Computed values

Calculations on orthorhombic Zr3NiO in Cmcm (+1% uniaxial strain along [100]) with DFT (PBEsol) yield a density of states within about 0.2 eV of the Fermi level of 0.683 states/eV per atom, an energy relative to the unstrained cell of 1.086 meV/atom and a uniaxial stress, positive in tension of 2.175 GPa.
With DFT (PBEsol), we obtain for orthorhombic RuF2Br2 in Cmmm (remark: not the ground state; doubtful: the gap is so narrow that the bands may be crossed or inverted) a calculated band gap of 0.07 eV.
With DFT (PBEsol), we obtain for HfMoFe in Imma a volume of 15.3 Å³/atom.
With LDA (VWN), we obtain for tetragonal ordered MgZnHf0.5Ti0.5Ir in P-4m2 a density of states within about 0.2 eV of the Fermi level of 0.665 states/eV per atom.
Calculations on tetragonal UPd2Si2 in I4/mmm (+3.6% biaxial strain in the (001) plane) with MS1 (remark: doubtful: the cells may be in different spin or electronic states, so their differences needn't come from the stated change) yield a density of states within about 0.4 eV of the Fermi level of 0.800 states/eV per atom, a largest spin moment on one atom of 2.175 μB, an energy relative to the unstrained cell of -2.032 meV/atom and a mean in-plane stress, positive in tension of 0.446 GPa. When unstrained UPd2Si2 (ThCr2Si2 type, I4/mmm) is measured, the ordered moment is 2 μB (for U).
Calculations on SnO2 in I-42d with GAM yield an elastic constant C33 of 21.22 GPa, an elastic constant C44 of 8.33 GPa, a Poisson's ratio (Hill average) of 0.310, a longitudinal speed of sound in a polycrystal of 2.777 km/s, a transverse speed of sound in a polycrystal of 1.457 km/s and an elastic Debye temperature of 169.7 K. Measurements on SnO2 (P42/mnm) find a Poisson's ratio of 0.29 (298 K), a transverse speed of sound of 3.809 km/s (single crystal, Voigt-Reuss-Hill average of ultrasonic elastic constants) and a Debye temperature of 555 K (single crystal, from elastic constants, from ultrasonic elastic constants). Measurements on SnO2 (rutile, P42/mnm) find a longitudinal speed of sound of 7.02 km/s.
With DFT (r2SCAN), we obtain for Zn3Cd3S5Se in P1 (on the lattice of Mg3Zn3S5Se) a mean electron effective mass of 0.17 m_e.
Calculations on tetragonal MgZnGaAl2 in I4mm with HSEsol yield a calculated band gap of 0.00 eV.